First-principles data

Within GFN1-xTB (tight binding), ordered Hf₀.₂₅Ti₀.₇₅O₂ (space group C2/m, No. 12) is found to have a volume of 9.7 Å³/atom.

VScC₂ (space group R3̄m, No. 166) (-2.4% biaxial strain in the (10-10) plane) was studied in PET-OMat-S (machine-learned potential), where its volume equals 10.2 Å³/atom.

Measurements on K2Te (Fm-3m) find a volume of 45.15 Å³/atom (diffraction). Within PET-MAD-S 1.6 (machine-learned potential), K2Te (space group Fm-3m) is found to have a volume of 45.2 Å³/atom.

Y₂Sc₃N₅ (space group Immm, No. 71) was studied in DFT (PBEsol), where its volume equals 12.4 Å³/atom.